Relaxed structures from a DFT study of interstitial N in ZrSiO4 (I41/amd)

They can include metastable forms and reference structures, such as a clean host or a free molecule. Learned potentials proposed many of the starting structures, and made any amorphous part.

A periodic cell (NO168Si42Zr42, charge +4, atomic moments summing to 0.9 μB), relaxed in r2SCAN with forces of up to 0.14 eV/Å left:
253
Lattice="-13.2452 0 5.988 -6.6226 -13.2452 0 3.3113 3.3113 14.9701" pbc="T T T"
O -4.492 -8.296 0.297
Si -3.308 -4.981 0.744
O -6.837 -10.303 1.096
O -6.386 -12.824 1.287
O -3.309 -6.205 1.814
O -3.302 -3.761 1.819
O -9.944 -12.79 1.893
Si -7.934 -10.276 2.25
Si -6.629 -4.95 2.254
Zr -3.332 -1.701 2.255
O -5.422 -8.265 2.606
O -1.205 -1.646 2.638
O -5.4 -1.649 2.688
O -7.848 -8.682 2.776
O -12.013 -11.549 3.306
O -7.851 -4.955 3.321
O -5.406 -4.979 3.317
O -7.902 -11.385 3.396
Zr -3.31 -4.991 3.744
Si -6.506 -8.331 3.787
Zr -9.934 -4.915 3.769
Si -6.628 -1.651 3.753
Zr -10.039 -11.688 3.886
O -10.005 -9.524 4.117
O -9.905 -7.077 4.146
O -3.318 -7.087 4.149
O -9.95 -2.853 4.188
O -3.298 -2.897 4.163
O -3.29 -0.473 4.204
O -6.444 -9.573 4.81
O -13.249 -9.523 4.812
O -13.245 -7.086 4.806
O -6.676 -7.089 4.773
O -6.624 -2.875 4.82
O -6.613 -0.428 4.823
O -0.041 -0.384 4.795
Si -9.926 -8.316 5.22
Zr -13.247 -5.022 5.212
Zr -6.625 -4.956 5.234
Zr -13.294 -11.601 5.262
Si -3.299 -1.708 5.268
Si -9.944 -1.635 5.261
Zr -6.686 -11.595 5.373
O -17.829 -11.568 5.713
O -15.365 -11.577 5.663
O -11.182 -11.631 5.709
O -8.757 -11.607 5.719
O -11.158 -4.979 5.663
O -8.721 -4.966 5.661
O -4.535 -4.983 5.653
O -2.094 -4.979 5.651
O -8.685 -8.356 6.268
O -15.311 -8.304 6.316
O -11.136 -8.291 6.299
O -4.539 -8.261 6.303
O -11.165 -1.65 6.346
O -8.714 -1.656 6.323
O -4.526 -1.681 6.32
O -2.077 -1.676 6.327
Si -16.57 -11.589 6.743
Zr -13.216 -8.304 6.741
Si -9.937 -4.984 6.739
Si -3.313 -4.978 6.726
Zr -13.267 -1.837 6.697
Zr -6.604 -1.669 6.744
Si -9.97 -11.609 6.803
Zr -6.613 -8.265 6.769
O -6.633 -6.19 7.142
O -13.236 -10.389 7.169
O -6.638 -10.387 7.185
O -13.241 -6.227 7.153
O -13.23 -3.803 7.167
O -6.628 -3.756 7.153
O -6.63 0.424 7.174
O -0.004 0.439 7.185
O -16.556 -10.388 7.841
O -9.953 -10.376 7.839
O -9.923 -6.207 7.802
O -3.312 -6.197 7.795
O -9.947 -3.759 7.809
O -3.313 -3.757 7.8
O -9.914 0.427 7.811
O -3.32 0.415 7.847
Si -13.194 -11.605 8.241
Zr -16.511 -8.275 8.231
Zr -9.926 -8.288 8.244
Zr -3.302 -8.281 8.217
Si -13.24 -5.032 8.244
Si -6.628 -4.973 8.229
Zr -9.862 -1.691 8.238
Zr -3.303 -1.671 8.258
Si 0 1.647 8.28
N -12.585 0.511 8.424
O -14.453 -8.307 8.666
O -12.014 -8.295 8.656
O -7.834 -8.276 8.653
O -5.405 -8.275 8.655
O -7.821 -1.661 8.667
O -5.394 -1.662 8.663
O -1.208 -1.658 8.666
O -12.019 -1.639 8.7
O -18.664 -11.754 8.903
O -14.415 -11.595 9.324
O -11.997 -11.601 9.325
O -14.465 -4.996 9.3
O -12.02 -4.99 9.307
O -7.845 -4.971 9.303
O -5.409 -4.979 9.297
O -1.22 1.651 9.334
O 1.223 1.656 9.333
Zr -16.388 -11.597 9.739
Si -13.227 -8.298 9.737
Si -6.619 -8.275 9.736
Zr -9.925 -4.984 9.737
Zr -3.314 -4.964 9.698
Si -6.601 -1.658 9.745
Si 0.01 -1.654 9.741
Si -13.289 -1.648 9.759
Zr -3.296 1.651 9.771
O -16.584 -9.519 10.149
O -3.304 -7.051 10.137
O -9.927 -2.871 10.146
O -9.932 -0.433 10.141
O -9.912 -9.496 10.171
O -9.923 -7.064 10.159
O -3.307 -2.875 10.158
O -3.305 -0.436 10.172
O -13.231 -9.515 10.809
O -6.618 -9.491 10.813
O -13.236 -7.072 10.8
O -6.623 -7.059 10.816
O -13.263 -2.867 10.806
O -6.616 -2.877 10.815
O -6.615 -0.434 10.813
O 0.016 -0.436 10.815
Si -16.558 -8.293 11.227
Si -9.923 -8.276 11.24
Si -3.305 -8.272 11.192
Zr -13.241 -4.987 11.226
Zr -6.618 -4.962 11.226
Si -9.937 -1.654 11.226
Si -3.306 -1.656 11.235
Zr -6.577 1.65 11.266
Zr 0.009 1.651 11.251
O -17.794 -11.617 11.557
O -15.34 -11.591 11.649
O -11.145 -4.961 11.646
O -4.53 -4.942 11.63
O -2.079 -4.948 11.619
O -8.7 -4.975 11.659
O -4.512 1.667 11.677
O -2.076 1.663 11.674
O 2.096 1.696 11.683
O -15.336 -8.298 12.289
O -11.142 -8.277 12.313
O -8.704 -8.265 12.325
O -4.512 -8.261 12.289
O -4.524 -1.651 12.314
O -11.17 -1.647 12.282
O -8.72 -1.65 12.299
O -2.087 -1.644 12.31
Si -16.597 -11.596 12.693
Zr -13.239 -8.286 12.721
Zr -6.628 -8.281 12.702
Si -9.928 -4.962 12.72
Si -3.299 -4.925 12.667
Zr -6.623 -1.657 12.729
Zr 0.004 -1.66 12.724
Si -3.29 1.68 12.745
Zr -13.242 -1.686 12.757
O -13.243 -6.194 13.135
O -13.243 -3.757 13.139
O -13.237 -10.374 13.155
O -6.644 -10.362 13.164
O -6.543 -6.205 13.199
O -6.616 -3.752 13.165
O -6.615 0.436 13.16
O 0.007 0.434 13.166
O -3.287 -6.143 13.749
O -16.609 -10.374 13.761
O -9.913 -10.352 13.821
O -9.93 -6.175 13.803
O -9.93 -3.742 13.795
O -3.274 -3.718 13.765
O -9.973 0.438 13.774
O -3.3 0.461 13.816
Zr -3.296 -8.21 14.12
Zr -9.942 -8.265 14.232
Si -13.254 -4.978 14.208
Si -6.582 -4.961 14.244
Zr -9.932 -1.646 14.216
Zr -3.31 -1.599 14.211
Si -6.624 1.657 14.234
Si -0.007 1.657 14.227
O -14.46 -8.287 14.636
O -12.018 -8.277 14.648
O -12.021 -1.661 14.647
O -5.328 -8.457 14.658
O -7.808 -8.22 14.696
O -1.224 -1.674 14.655
O -7.841 -1.638 14.651
O -5.394 -1.637 14.657
O -14.467 -4.972 15.279
O -12.034 -4.968 15.282
O -7.819 -4.987 15.32
O -7.85 1.661 15.298
O -5.405 1.664 15.308
O -1.209 1.665 15.321
O 1.223 1.67 15.3
O -5.377 -4.887 15.353
Zr -3.21 -4.857 15.584
Si -6.569 -8.392 15.683
Si -13.245 -8.276 15.711
Zr -9.974 -4.957 15.691
Si -6.62 -1.602 15.714
Zr -9.934 1.658 15.717
Zr -3.321 1.673 15.735
O -16.55 -9.496 16.124
O -9.933 -7.044 16.149
O -9.919 -2.877 16.14
O -9.929 -0.427 16.146
O -3.301 -0.429 16.146
O -9.919 -9.487 16.154
O -3.356 -2.884 16.17
O -6.219 -7.053 16.697
O -13.242 -9.488 16.797
O -13.243 -7.06 16.786
O -13.238 -2.874 16.797
O -6.624 -2.829 16.801
O -6.626 -0.409 16.808
Si -9.941 -8.265 17.215
Zr -13.251 -4.963 17.195
Zr -6.766 -4.81 17.215
Si -9.928 -1.654 17.209
Zr -6.629 1.678 17.226
O -11.166 -4.982 17.628
O -8.743 -4.975 17.633
O -8.712 1.69 17.663
O -4.534 1.667 17.653
O -15.339 -8.27 18.277
O -11.147 -8.284 18.299
O -11.142 -1.667 18.29
O -8.707 -1.671 18.288
Zr -13.235 -8.272 18.691
Si -9.97 -4.994 18.713
Si -9.928 1.69 18.734
O -13.235 -6.2 19.128
O -13.217 -3.752 19.134
O -6.636 2.901 19.166
O -9.936 0.429 19.782
O -9.918 2.884 19.862
Si -13.195 -4.977 20.189
O -12.015 -1.66 20.638

A periodic cell (NO64Si16Zr16, charge -3), relaxed in r2SCAN with forces of up to 0.17 eV/Å left:
97
Lattice="6.6226 -6.6226 5.988 6.6226 6.6226 5.988 -6.6226 -6.6226 5.988" pbc="T T T"
O -1.16 -1.667 2.678
O 1.304 -1.627 2.714
Si 0.056 -1.665 3.751
Zr 3.368 1.653 3.753
O 3.387 -2.872 4.166
O 3.352 -0.442 4.219
O 0.037 -2.894 4.817
O 0.025 -0.463 4.839
Zr 0.048 -4.981 5.303
Si 3.345 -1.68 5.272
O 2.176 -4.967 5.639
O 4.539 1.69 5.65
O -4.492 -4.984 5.657
O -2.064 -4.995 5.679
O 4.601 -4.953 5.669
O 2.095 1.64 5.683
O 2.092 -1.68 6.308
O 4.476 -1.836 6.422
Si -3.283 -4.977 6.744
Si 3.375 -4.985 6.732
Zr 6.6 -1.633 6.732
Si 3.338 1.625 6.729
Zr 0.033 -1.735 6.774
Zr 6.66 4.982 6.755
O 0.09 -6.181 7.102
O 6.662 -6.167 7.156
O 0.068 -3.827 7.155
O 6.654 -3.74 7.155
O 6.695 0.445 7.226
O 6.681 2.933 7.25
O -3.298 -6.19 7.822
O 3.301 -6.229 7.766
O 3.318 -3.794 7.819
O -3.329 -3.742 7.791
O 3.366 0.395 7.796
O 3.384 2.835 7.813
Zr 3.327 -8.322 8.227
Si 6.615 -4.964 8.244
Zr -3.201 -8.267 8.263
Zr 3.321 -1.72 8.278
Si 6.679 1.682 8.257
Si 0.216 -5.084 8.393
O 1.29 -8.543 8.563
O -1.106 -8.136 8.664
O -1.186 -1.691 8.675
O 5.436 -1.653 8.68
O 7.897 -1.661 8.685
O 1.24 -1.54 8.677
O -1.233 -4.924 9.243
O 5.39 -4.986 9.3
O 7.857 -4.963 9.307
O 1.191 -4.055 9.347
O 5.45 1.643 9.33
O 7.906 1.667 9.331
N 0.972 -6.277 9.537
Si 0.192 -7.905 9.733
Zr 3.003 -5.07 9.699
Si 6.664 -1.663 9.739
Zr 3.37 1.621 9.725
Zr 9.979 1.657 9.735
Si 0.028 -1.644 9.771
O 3.46 -7.134 10.133
O 9.977 -2.871 10.145
O 3.361 -9.556 10.186
O 3.389 -2.896 10.173
O 3.359 -0.453 10.181
O 10.012 -0.435 10.158
O 0.195 -9.346 10.766
O 6.646 -2.889 10.798
O 0.043 -0.367 10.79
O 6.668 -0.443 10.801
O -0.121 -2.781 10.927
O -0.525 -7.123 11.076
Zr 0.038 -5.036 11.123
Zr 0.066 -11.468 11.195
Si 3.359 -8.313 11.232
Zr 6.585 -4.992 11.201
Si 3.359 -1.688 11.244
Si 9.99 -1.66 11.224
O 4.524 -5.009 11.638
O 2.085 -4.974 11.715
O 4.564 -8.337 12.323
O 2.131 -8.21 12.292
O 2.144 -1.666 12.318
O 4.577 -1.661 12.323
O 8.749 -1.687 12.252
O 11.167 -1.627 12.335
Si 3.347 -4.969 12.729
Zr 6.682 -1.67 12.75
O 6.588 -3.786 13.106
O 6.611 -6.217 13.161
O 3.366 -6.182 13.816
O 3.373 -3.744 13.802
Zr 3.344 -8.283 14.219
Si 6.657 -4.976 14.202
O 7.899 -4.961 15.253
O 5.457 -4.916 15.302

A periodic cell (NO168Si42Zr42, charge +4, atomic moments summing to 0.9 μB), relaxed in r2SCAN:
253
Lattice="-13.2452 0 5.988 -6.6226 -13.2452 0 3.3113 3.3113 14.9701" pbc="T T T"
O -4.572 -8.278 0.35
Si -3.336 -4.997 0.743
O -6.626 -12.81 1.183
O -6.596 -10.361 1.182
O -9.918 -12.812 1.834
O -3.322 -6.213 1.824
O -3.324 -3.783 1.823
Si -6.616 -11.588 2.247
Zr -3.31 -1.709 2.223
Si -6.668 -4.969 2.265
O -7.93 -8.461 2.674
O -5.454 -8.225 2.724
O -5.396 -1.658 2.679
O -1.229 -1.673 2.669
O -7.844 -11.569 3.323
O -5.429 -5.009 3.341
O -12.01 -11.576 3.354
O -7.872 -4.893 3.373
Zr -10.04 -4.856 3.604
Zr -9.911 -11.762 3.728
Si -6.697 -8.402 3.708
Zr -3.27 -4.992 3.72
Si -6.625 -1.629 3.729
O -9.748 -7 4.089
O -3.312 -7.066 4.169
O -9.887 -2.886 4.19
O -3.323 -2.92 4.164
O -3.323 -0.494 4.171
O -10.034 -9.492 4.478
O -7.051 -7.065 4.716
O -13.295 -9.487 4.788
O -13.248 -7.067 4.846
O -6.625 -2.848 4.821
O -6.616 -0.428 4.82
O -0.012 -0.449 4.801
O -6.617 -9.487 4.885
Zr -13.297 -11.618 5.241
Zr -6.597 -11.642 5.245
N -11.013 -9.359 5.207
Si -8.649 -6.988 5.244
Zr -13.295 -4.943 5.23
Zr -6.482 -4.833 5.236
Si -9.926 -1.639 5.24
Si -3.318 -1.719 5.251
O -8.724 -11.604 5.636
O -11.14 -4.952 5.596
O -2.075 -4.992 5.649
O -17.781 -11.588 5.666
O -15.347 -11.578 5.671
O -11.151 -11.585 5.7
O -4.497 -4.982 5.655
O -8.718 -5.387 5.763
O -11.15 -8.47 6.041
O -15.399 -8.283 6.322
O -4.537 -8.243 6.293
O -11.146 -1.664 6.309
O -4.544 -1.682 6.308
O -2.098 -1.68 6.31
O -8.703 -1.641 6.305
O -8.655 -8.081 6.404
Si -16.571 -11.584 6.743
Si -3.27 -4.987 6.742
Zr -13.245 -1.651 6.735
Si -9.896 -11.597 6.761
Zr -13.416 -8.257 6.751
Si -10.053 -5.023 6.775
Zr -6.626 -1.623 6.763
Zr -6.511 -8.386 6.88
O -13.241 -10.348 7.134
O -6.545 -6.217 7.102
O -13.238 -3.759 7.14
O -6.653 -3.774 7.131
O -6.634 -10.414 7.194
O -13.218 -6.193 7.155
O -0.011 0.41 7.155
O -6.624 0.46 7.155
O -16.572 -10.362 7.814
O -9.898 -10.319 7.763
O -10.114 -6.261 7.804
O -3.301 -6.206 7.806
O -9.875 -3.78 7.757
O -3.307 -3.761 7.798
O -9.936 0.439 7.81
O -3.294 0.439 7.822
Si -13.234 -11.561 8.229
Si -13.229 -4.965 8.226
Si -6.619 -5.011 8.206
Zr -3.309 -1.674 8.238
Zr -9.94 -1.647 8.219
Zr -16.599 -8.291 8.266
Zr -9.855 -8.294 8.349
Zr -3.244 -8.285 8.259
Si -0.004 1.598 8.261
O -12.006 -8.296 8.56
O -12.03 -1.674 8.647
O -5.413 -1.654 8.642
O -7.846 -1.649 8.641
O -14.467 -8.27 8.655
O -7.786 -8.307 8.716
O -5.364 -8.323 8.698
O -1.229 -1.667 8.654
O -18.653 -11.582 9.322
O -14.457 -11.564 9.293
O -12.004 -11.567 9.285
O -7.861 -5.05 9.252
O -14.453 -4.984 9.288
O -5.412 -4.977 9.286
O -12.009 -4.94 9.295
O -1.228 1.635 9.32
O 1.219 1.627 9.318
Zr -16.546 -11.599 9.733
Si -13.198 -8.28 9.694
Zr -3.316 -4.975 9.73
Si -13.248 -1.676 9.722
Si -6.629 -1.653 9.721
Si -0.01 -1.665 9.727
Si -6.569 -8.302 9.799
Zr -9.934 -4.961 9.753
Zr -3.306 1.624 9.764
O -9.937 -2.882 10.124
O -3.324 -2.883 10.144
O -9.948 -0.442 10.136
O -16.573 -9.497 10.155
O -9.906 -9.5 10.171
O -9.897 -7.081 10.171
O -3.307 -7.066 10.161
O -3.322 -0.449 10.154
O -13.201 -9.493 10.77
O -6.593 -9.519 10.85
O -13.188 -7.06 10.762
O -6.584 -7.066 10.831
O -13.25 -2.891 10.798
O -6.641 -2.882 10.775
O -6.624 -0.428 10.785
O -0.01 -0.449 10.805
Zr -13.24 -11.581 11.22
Si -16.537 -8.283 11.232
Si -3.306 -8.283 11.24
Zr -13.229 -4.975 11.222
Zr -6.62 -4.968 11.211
Si -9.947 -1.663 11.207
Si -3.328 -1.67 11.226
Si -9.902 -8.291 11.266
Zr 0.008 1.638 11.252
O -15.337 -11.579 11.639
O -11.14 -4.98 11.641
O -8.713 -4.969 11.634
O -4.541 -4.963 11.643
O -17.776 -11.589 11.656
O -2.104 -4.965 11.652
O -2.091 1.647 11.664
O -4.523 1.655 11.653
O 2.101 1.656 11.655
O -15.32 -8.288 12.296
O -11.13 -8.284 12.312
O -8.686 -8.289 12.331
O -4.521 -8.286 12.322
O -11.166 -1.666 12.28
O -8.728 -1.659 12.273
O -4.547 -1.666 12.294
O -2.112 -1.665 12.302
Si -16.548 -11.584 12.723
Zr -13.214 -8.279 12.707
Si -9.925 -4.973 12.72
Si -3.327 -4.963 12.72
Zr -13.25 -1.687 12.722
Zr -0.036 -1.661 12.717
Zr -6.64 -1.639 12.69
Si -3.31 1.653 12.737
Zr -6.603 -8.282 12.77
O -13.238 -10.357 13.132
O -13.243 -6.197 13.133
O -6.634 -6.177 13.143
O -13.25 -3.765 13.141
O -6.641 -3.731 13.124
O -6.629 0.451 13.135
O -6.616 -10.372 13.182
O -0.003 0.423 13.156
O -16.566 -10.358 13.79
O -9.924 -10.373 13.813
O -9.925 -6.187 13.799
O -3.329 -6.179 13.801
O -9.939 -3.752 13.786
O -3.33 -3.751 13.806
O -9.93 0.442 13.791
O -3.318 0.433 13.81
Zr -9.915 -8.282 14.245
Zr -3.308 -8.281 14.227
Si -13.256 -4.984 14.214
Si -6.648 -4.947 14.185
Zr -9.955 -1.65 14.192
Zr -3.333 -1.652 14.219
Si 0 1.641 14.23
Si -6.623 1.671 14.208
O -14.436 -8.268 14.645
O -12 -8.266 14.648
O -12.039 -1.667 14.637
O -7.869 -1.628 14.604
O -5.419 -1.623 14.621
O -7.829 -8.241 14.691
O -5.396 -8.228 14.694
O -1.248 -1.681 14.655
O -14.473 -4.981 15.29
O -12.036 -4.979 15.285
O -7.853 -4.946 15.286
O -5.438 -4.939 15.281
O -1.215 1.632 15.31
O 1.22 1.625 15.305
O -7.842 1.686 15.284
O -5.407 1.672 15.29
Si -13.217 -8.256 15.717
Zr -9.971 -4.965 15.69
Zr -3.337 -4.974 15.688
Si -6.652 -1.607 15.655
Zr -9.934 1.652 15.717
Zr -3.313 1.654 15.719
Si -6.616 -8.237 15.764
O -9.95 -2.886 16.127
O -9.963 -0.439 16.129
O -16.532 -9.501 16.153
O -9.91 -9.492 16.164
O -9.917 -7.039 16.171
O -3.402 -2.9 16.191
O -3.321 -0.446 16.16
O -6.656 -2.825 16.737
O -13.232 -9.475 16.791
O -13.23 -7.047 16.799
O -13.258 -2.884 16.789
O -6.668 -0.401 16.753
O -6.638 -7.04 16.893
Zr -6.65 -4.891 17.105
Si -9.917 -8.268 17.231
Zr -13.268 -4.962 17.211
Si -9.991 -1.662 17.186
Zr -6.624 1.715 17.191
O -11.153 -4.932 17.623
O -8.698 1.643 17.646
O -4.536 1.665 17.641
O -8.665 -4.948 17.703
O -15.331 -8.275 18.297
O -11.143 -8.281 18.302
O -11.18 -1.671 18.291
O -8.758 -1.668 18.254
Zr -13.256 -8.267 18.712
Si -9.953 -4.928 18.692
Si -9.926 1.66 18.711
O -13.267 -6.185 19.145
O -13.276 -3.748 19.145
O -6.624 2.88 19.129
O -9.928 0.432 19.778
O -9.929 2.871 19.795
Si -13.312 -4.966 20.207
O -12.042 -1.681 20.64

A periodic cell (NO64Si16Zr16, charge +3), relaxed in r2SCAN with forces of up to 0.31 eV/Å left:
97
Lattice="6.6226 -6.6226 5.988 6.6226 6.6226 5.988 -6.6226 -6.6226 5.988" pbc="T T T"
O -1.18 -1.63 2.691
O 1.233 -1.634 2.714
Si 0.028 -1.628 3.796
Zr 3.314 1.631 3.753
O 3.328 -2.908 4.17
O 3.349 -0.466 4.173
O -0.001 -2.88 4.834
O -0.013 -0.432 4.91
Zr 0.024 -4.963 5.245
Si 3.313 -1.682 5.244
O 4.56 -5.009 5.573
O -4.496 -5.016 5.731
O -2.057 -5.029 5.722
O 2.107 -4.989 5.66
O 2.037 1.457 5.673
O 4.508 1.696 5.716
O 2.086 -1.668 6.317
O 4.527 -1.644 6.318
Si 3.367 -4.965 6.69
Zr 6.622 -1.677 6.738
Si 3.265 1.529 6.71
Zr 6.651 4.942 6.744
Si -3.28 -5.002 6.802
Zr 0.003 -1.784 6.76
O 0.004 -3.815 7.149
O 6.612 0.427 7.146
O 0.053 -6.232 7.186
O 6.622 -6.207 7.161
O 6.625 -3.778 7.158
O 6.626 2.873 7.18
O 2.891 2.859 7.721
O 3.361 -6.173 7.796
O 3.363 -3.762 7.775
O -3.281 -6.223 7.853
O -3.288 -3.775 7.85
O 3.34 0.44 7.883
Zr 3.453 -8.163 8.239
Si 6.626 -4.987 8.238
Zr 3.313 -1.695 8.223
Si 6.6 1.642 8.224
Zr -3.323 -8.305 8.255
Si 0.008 -5.009 8.256
O -1.188 -8.267 8.595
O 1.218 -1.706 8.649
O 5.391 -1.651 8.63
O 7.835 -1.67 8.63
O -1.214 -1.851 8.685
O 1.228 -8.719 8.751
O -1.204 -4.999 9.336
O 1.241 -4.987 9.296
O 5.407 -4.991 9.319
O 7.835 -4.984 9.318
O 5.375 1.685 9.29
O 7.787 1.653 9.339
Zr 3.309 -4.965 9.735
Si 0.013 -1.717 9.742
Si 6.611 -1.652 9.682
Zr 9.818 1.627 9.71
Si -0.099 -8.346 9.768
Zr 3.405 1.543 9.882
O 3.426 -9.532 10.117
O 3.281 -7.091 10.137
O 3.312 -2.912 10.142
O 9.97 -0.465 10.143
O 9.85 -2.91 10.208
O 3.28 -0.487 10.185
O -0.182 -9.576 10.801
O 0.069 -7.104 10.763
O 0.042 -2.896 10.848
O 6.598 -2.866 10.757
O -0.006 -0.437 10.755
O 6.589 -0.426 10.759
Si 3.326 -8.327 11.217
Zr 0.013 -4.978 11.235
Zr 6.606 -4.937 11.181
Si 3.276 -1.719 11.234
Si 9.911 -1.668 11.247
Zr 0.059 -11.63 11.281
O 2.094 -4.937 11.611
O 4.553 -5.029 11.724
O 2.08 -8.395 12.253
O 4.527 -8.257 12.323
O 2.083 -1.693 12.326
O 4.508 -1.706 12.283
O 11.146 -1.706 12.327
O 8.703 -1.574 12.347
Zr 6.536 -1.585 12.59
Si 3.264 -4.993 12.73
O 6.821 -3.693 13.063
O 6.623 -6.194 13.509
O 3.044 -6.203 13.792
O 3.316 -3.782 13.82
N 5.508 -6.085 14.124
Zr 3.298 -8.304 14.224
Si 7.903 -3.712 14.228
O 5.42 -5.157 14.984
O 7.937 -4.766 15.416
